Simulation summary

| compound | space group | case | observed | functional | remark | result |
|---|---|---|---|---|---|---|
| Ga<sub>3</sub>AuZr<sub>2</sub> | R-3m, rhombohedral | - | - | r²SCAN | - | crystal density 9.348 g/cm3; average nearest-neighbour interatomic distance 2.791 Å; lattice parameter a 5.296 Å; cell parameter along the c axis 12.91 Å; average Ga-site bond length (6 nearest neighbors) 2.645 Å |
| Sr4Bi2S | I4/mmm | - | - | PBEsol | - | crystal density 5.173 g/cm3; average nearest-neighbour interatomic distance 2.981 Å; lattice parameter a 5.445 Å; cell parameter along the c axis 17.33 Å; average S-site bond length (5 nearest neighbors) 2.786 Å |
| NpF3 | P63/m | - | NpF3 (hexagonal, P-3c1): density 9.12 g/cm³ | PBEsol | - | crystal density 7.873 g/cm3; average nearest-neighbour interatomic distance 2.385 Å; lattice parameter a 6.135 Å; cell parameter along the c axis 3.804 Å; average F-site bond length (3 nearest neighbors) 2.425 Å |
| CoSr<sub>2</sub>SbO<sub>6</sub> | I4/m, tetragonal | - | - | PBEsol | not the ground state | crystal density 6.178 g/cm3; average nearest-neighbour interatomic distance 2.096 Å; lattice parameter a 5.524 Å; cell parameter along the c axis 7.960 Å; average Sb-site bond length (6 nearest neighbors) 1.990 Å |
| Pb<sub>2</sub>CdO<sub>2</sub>Cl<sub>2</sub> | C2/m, monoclinic | - | a = 12.392, b = 3.804, c = 7.658 Å (on the paper's own axes) | r²SCAN+rVV10 | - | crystal density 6.954 g/cm3; average nearest-neighbour interatomic distance 2.367 Å; lattice parameter a 12.34 Å; unit-cell edge length b 3.814 Å; cell parameter along the c axis 7.677 Å; conventional unit cell angle β 123.6 deg |
| Hf<sub>4</sub>TeSe<sub>3</sub> | P1, triclinic | - | - | r²SCAN | - | crystal density 11.02 g/cm3; average nearest-neighbour interatomic distance 2.717 Å; lattice parameter a 6.739 Å; unit-cell edge length b 7.217 Å; cell parameter along the c axis 7.218 Å |
| AlGaBP<sub>3</sub> | Cm, monoclinic | - | - | HSE06 | - | crystal density 3.232 g/cm3; average nearest-neighbour interatomic distance 2.114 Å; lattice parameter a 12.11 Å; unit-cell edge length b 3.601 Å; cell parameter along the c axis 5.235 Å; conventional unit cell angle β 115.5 deg |
| gamma′-Co<sub>3</sub>Nb | - | under uniaxial strain of +0.8% in the [001] direction | - | r²SCAN | - | crystal density 9.564 g/cm3; average nearest-neighbour interatomic distance 2.540 Å; shortest Nb–neighbor distance in the first coordination shell 2.540 Å; longest center-to-vertex distance in the Nb coordination polyhedron 2.553 Å; average transverse strain -0.248 % |
| BiAu<sub>3</sub> | Pmmn, orthorhombic | - | - | r²SCAN | - | crystal density 15.82 g/cm3; average nearest-neighbour interatomic distance 2.884 Å; unit-cell edge length b 5.897 Å; cell parameter along the c axis 6.281 Å; average Bi-site bond length (12 nearest neighbors) 3.227 Å |
| WLi<sub>2</sub>F<sub>6</sub> | P-31c, trigonal | - | - | r²SCAN | - | crystal density 5.287 g/cm3; average nearest-neighbour interatomic distance 1.991 Å; lattice parameter a 5.172 Å; cell parameter along the c axis 8.452 Å |
| Sn<sub>3</sub>Te | I-4, tetragonal | - | - | PBEsol | - | crystal density 7.105 g/cm3; average nearest-neighbour interatomic distance 3.065 Å; lattice parameter a 11.91 Å; cell parameter along the c axis 6.375 Å; average Sn-site bond length (first coordination sphere) 3.525 Å |
| VMgN<sub>2</sub> | R-3m, rhombohedral | spins antiparallel between neighbouring (0001) planes | - | PBEsol | - | crystal density 4.756 g/cm3; average nearest-neighbour interatomic distance 2.055 Å |
| Au<sub>5</sub>Mn | Cmmm, orthorhombic | - | - | PBEsol | - | crystal density 17.37 g/cm3; average nearest-neighbour interatomic distance 2.822 Å; lattice parameter a 4.062 Å; unit-cell edge length b 12.20 Å; cell parameter along the c axis 4.012 Å; average Au-site bond length (12 nearest neighbors) 2.866 Å |
| Ni<sub>2</sub>Co<sub>5</sub>Mn<sub>3</sub> | P3m1, trigonal | - | - | PBEsol | - | crystal density 9.411 g/cm3; average nearest-neighbour interatomic distance 2.404 Å; lattice parameter a 2.443 Å; cell parameter along the c axis 19.68 Å; average Ni-site bond length (12 nearest neighbors) 2.447 Å |
| CsMg2Cd2As3 | Pmmm | - | - | r²SCAN | - | crystal density 4.756 g/cm3; average nearest-neighbour interatomic distance 2.838 Å; lattice parameter a 4.475 Å; unit-cell edge length b 4.506 Å; cell parameter along the c axis 10.93 Å; average Cd-site bond length (8 nearest neighbors) 2.962 Å |
| ScBiAu<sub>2</sub>Se<sub>4</sub> | Amm2, orthorhombic | - | - | PBEsol | - | crystal density 7.571 g/cm3; average nearest-neighbour interatomic distance 2.584 Å; lattice parameter a 4.260 Å; unit-cell edge length b 9.364 Å; cell parameter along the c axis 10.60 Å; average Au-site bond length (4 nearest neighbors) 2.605 Å |
| C6H18I2N2Pd | C2/m | - | - | r²SCAN+rVV10 | - | crystal density 2.413 g/cm3; average nearest-neighbour interatomic distance 1.217 Å; lattice parameter a 9.340 Å; unit-cell edge length b 9.288 Å; cell parameter along the c axis 7.593 Å; conventional unit cell angle β 91.88 deg |
| Cd<sub>2</sub>SrP<sub>2</sub> | P-3m1, trigonal | - | a = 4.338 Å (powder, Guinier X-ray diffraction) | PBEsol | - | crystal density 5.354 g/cm3; average nearest-neighbour interatomic distance 2.713 Å; lattice parameter a 4.317 Å; cell parameter along the c axis 7.196 Å; average Sr-site bond length (6 nearest neighbors) 3.084 Å |
| Cu<sub>2</sub>Cd<sub>4</sub>S<sub>5</sub>O | C2/m, monoclinic | - | - | PBEsol | - | crystal density 5.873 g/cm3; average nearest-neighbour interatomic distance 2.305 Å; lattice parameter a 5.557 Å; unit-cell edge length b 14.09 Å; cell parameter along the c axis 5.512 Å; conventional unit cell angle β 99.20 deg |
| ZnNaRb<sub>2</sub>F<sub>6</sub> | Fm-3m, cubic | - | - | PBEsol | - | crystal density 4.134 g/cm3; average nearest-neighbour interatomic distance 2.189 Å; lattice parameter a 8.433 Å; average Rb-site bond length (12 nearest neighbors) 2.986 Å |
| NiCaF<sub>5</sub> | Immm, orthorhombic | - | - | r²SCAN | - | crystal density 3.330 g/cm3; average nearest-neighbour interatomic distance 1.884 Å; lattice parameter a 3.915 Å; unit-cell edge length b 6.181 Å; cell parameter along the c axis 7.986 Å; average Ni-site bond length (6 nearest neighbors) 1.859 Å |
| NiLaO<sub>3</sub> | Imma, orthorhombic | - | NiLaO3 (perovskite, R-3c): density 7.212 g/cm³ (from unit-cell volume) | PBEsol | - | crystal density 7.464 g/cm3; average nearest-neighbour interatomic distance 2.013 Å; lattice parameter a 5.341 Å; unit-cell edge length b 7.508 Å; cell parameter along the c axis 5.450 Å; average Ni-site bond length (6 nearest neighbors) 1.916 Å |
| Cu<sub>2</sub>BiLaO<sub>4</sub> | P-3m1, trigonal | - | - | HSE06 | - | crystal density 6.339 g/cm3; average nearest-neighbour interatomic distance 1.966 Å; lattice parameter a 3.773 Å; cell parameter along the c axis 11.45 Å; average Bi-site bond length (6 nearest neighbors) 2.411 Å |
| SnMgCu<sub>2</sub>STe<sub>3</sub> | Cm, monoclinic | - | - | r²SCAN | - | crystal density 5.201 g/cm3; average nearest-neighbour interatomic distance 2.457 Å; lattice parameter a 8.551 Å; unit-cell edge length b 8.561 Å; cell parameter along the c axis 7.319 Å; conventional unit cell angle β 125.3 deg |
| VPb2 | Fddd | - | - | r²SCAN | - | crystal density 11.57 g/cm3; average nearest-neighbour interatomic distance 2.863 Å; lattice parameter a 5.704 Å; unit-cell edge length b 9.697 Å; cell parameter along the c axis 19.31 Å; average V-site bond length (10 nearest neighbors) 2.903 Å |
| Sb3NbO7 | C2221 | - | - | PBEsol | - | crystal density 6.162 g/cm3; average nearest-neighbour interatomic distance 2.064 Å; lattice parameter a 7.657 Å; unit-cell edge length b 10.72 Å; cell parameter along the c axis 7.487 Å; average Sb-site bond length (first coordination sphere) 2.397 Å |
| Sn<sub>2</sub>CuBeAs<sub>4</sub> | I-4, tetragonal | - | - | r²SCAN | - | crystal density 5.499 g/cm3; average nearest-neighbour interatomic distance 2.375 Å; lattice parameter a 5.640 Å; cell parameter along the c axis 11.57 Å; average Cu-site bond length (4 nearest neighbors) 2.363 Å |
| In4BN2As3 | R3m | - | - | r²SCAN | - | crystal density 5.970 g/cm3; average nearest-neighbour interatomic distance 2.180 Å; lattice parameter a 3.802 Å; cell parameter along the c axis 48.18 Å; average N-site bond length (first coordination sphere) 2.096 Å |
| BiSc<sub>2</sub>Sb | P-6m2, hexagonal | - | - | r²SCAN | - | crystal density 6.557 g/cm3; average nearest-neighbour interatomic distance 2.972 Å; lattice parameter a 4.214 Å; cell parameter along the c axis 27.70 Å |
| HfSiCSn | Pmm2, orthorhombic | - | - | r²SCAN | - | crystal density 7.438 g/cm3; average nearest-neighbour interatomic distance 2.287 Å; lattice parameter a 3.161 Å; unit-cell edge length b 3.305 Å; cell parameter along the c axis 14.42 Å; average Hf-site bond length (8 nearest neighbors) 3.025 Å |
| Al<sub>8</sub>AsPS<sub>4</sub> | Amm2, orthorhombic | - | - | r²SCAN | - | crystal density 2.607 g/cm3; average nearest-neighbour interatomic distance 2.378 Å; lattice parameter a 13.38 Å; unit-cell edge length b 3.485 Å; cell parameter along the c axis 12.29 Å; average Al-site bond length (first coordination sphere) 2.609 Å |
| Mo<sub>2</sub>VSi<sub>2</sub>C<sub>5</sub> | P3m1, trigonal | - | - | r²SCAN | - | crystal density 5.175 g/cm3; average nearest-neighbour interatomic distance 1.924 Å; lattice parameter a 3.117 Å; cell parameter along the c axis 13.69 Å; average V-site bond length (4 nearest neighbors) 1.940 Å |